Calculated properties

Calculations on CrB-type NiB with PBEsol yield a volume of 8 Å3/atom. Experiment gives it a volume of 8.02 Å³/atom (diffraction).